Simulation summary

According to r2SCAN+U+rVV10, NiCo2SnO6 in R3 has a theoretical band gap of 2.0 eV.
At the DD-RSH-CAM with spin-orbit coupling level, AgGaTe2 in I-42d shows a theoretical band gap of 1.2 eV. As measured, AgGaTe2 (I-42d) has a band gap of 1.32 eV (chalcopyrite, direct).
At the r2SCAN+rVV10 level, CuAl2SbO6 in P-1 shows a theoretical band gap of 1.0 eV.
At the DD-RSH-CAM with spin-orbit coupling level, Ga<sub>2</sub>GeP<sub>4</sub>Zn in I-4 shows a theoretical band gap of 1.7 eV.
According to DFT-HSE06, Na4MgIn2TiS8 in C2/m has a theoretical band gap of 2.0 eV.
According to evGW0, LaO<sub>19</sub>Ta<sub>7</sub> in P-6c2 has a theoretical band gap of 5.2 eV.
At the r2SCAN+U level, tetragonal FeO<sub>6</sub>OsSr<sub>2</sub> shows a theoretical band gap of 0.9 eV.
At the r2SCAN+rVV10 level, Al<sub>8</sub>Fe<sub>3</sub>NiPd<sub>4</sub> in Pm-3m shows a theoretical band gap of 0.0 eV.
According to HSE06+D3, MgGeO2(OH)2 in P21 has a theoretical band gap of 5.3 eV.
At the HSE06 with spin-orbit coupling level, Pd<sub>3</sub>S<sub>6</sub>Sc<sub>2</sub> in P6<sub>3</sub>/mmc shows a theoretical band gap of 1.5 eV.
At the DFT-r2SCAN level, B2 SbTh shows a theoretical band gap of 0.0 eV.
At the r2SCAN+rVV10 level, GaO<sub>6</sub>Sb<sub>3</sub> in P2<sub>1</sub>/c shows a theoretical band gap of 2.3 eV.
At the HSE06 with spin-orbit coupling level, Lu<sub>2</sub>Pd<sub>3</sub>S<sub>6</sub> in Im-3m shows a theoretical band gap of 2.5 eV.
At the r2SCAN+rVV10 level, Al<sub>4</sub>N<sub>5</sub>Y in Pca2<sub>1</sub> shows a theoretical band gap of 1.3 eV.
At the DFT-r2SCAN level, O<sub>7</sub>SrTe<sub>2</sub>Zn<sub>2</sub> in C2 shows a theoretical band gap of 2.9 eV.
According to DFT-r2SCAN, NbNi<sub>2</sub>Si in P6<sub>3</sub>/mmc has a theoretical band gap of 0.0 eV.
At the DFT-r2SCAN level, N<sub>4</sub>SiZn<sub>4</sub> in Cmcm shows a theoretical band gap of 1.1 eV.
At the DFT-HSE06 level, BaN<sub>2</sub>O<sub>2</sub>Th<sub>2</sub> in R-3m shows a theoretical band gap of 2.0 eV.
At the DFT-HSE06 level, H<sub>4</sub>Hf<sub>2</sub>O<sub>4</sub>Ta in P2<sub>1</sub>/m shows a theoretical band gap of 0.0 eV.
At the DFT-HSE06 level, FrRb3O in Pm-3m shows a theoretical band gap of 0.0 eV.
At the DFT-HSE06 level, Ge<sub>3</sub>N<sub>4</sub> in Cmcm shows a theoretical band gap of 0.7 eV.
At the DFT-HSE06 level, AgF2 in P41212 shows a theoretical band gap of 2.6 eV. In the lab, AgF2 (alpha-AgF2, Pbca) shows a band gap of 2.2 eV (ceramic, spectroscopic ellipsometry).
According to DFT-r2SCAN, Sc3Ge2 in P63/mmc has a theoretical band gap of 0.0 eV.
According to DFT-HSE06, IO<sub>12</sub>SbTe<sub>2</sub> in P-1 has a theoretical band gap of 3.0 eV.
At the DFT-HSE06 level, Ge<sub>4</sub>K<sub>3</sub>Li in Pnma shows a theoretical band gap of 1.7 eV.
At the DFT-r2SCAN level, B<sub>2</sub>Fe<sub>2</sub>MnPt in I4<sub>1</sub>md shows a theoretical band gap of 0.0 eV.
According to r2SCAN+U+rVV10, NaMn3O6 in Cmcm has a theoretical band gap of 1.4 eV.
At the DFT-r2SCAN level, LiMnOs3 in Pbcm shows a theoretical band gap of 0.0 eV.
According to r2SCAN+rVV10, Ag2RhSiSe5 in C2/m has a theoretical band gap of 0.8 eV.
According to DFT-HSE06, BrC<sub>2</sub>Cs<sub>3</sub> in Cm has a theoretical band gap of 3.5 eV.
At the DFT-HSE06 level, B<sub>12</sub>H<sub>9</sub>Mg in Cm shows a theoretical band gap of 3.6 eV.
At the DFT-r2SCAN level, Cr<sub>6</sub>Ge<sub>6</sub>HfTi<sub>5</sub> in P2<sub>1</sub>/m shows a theoretical band gap of 0.0 eV.